Experimentally, KZnF3 (Pm-3m) at ambient pressure has a volume of 13.29 Å³/atom (diffraction). At the optB88-vdW level, perovskite KZnF3 (space group Pm-3m) (at 20 GPa) shows an average volume per atom of 11.6 Å3/atom.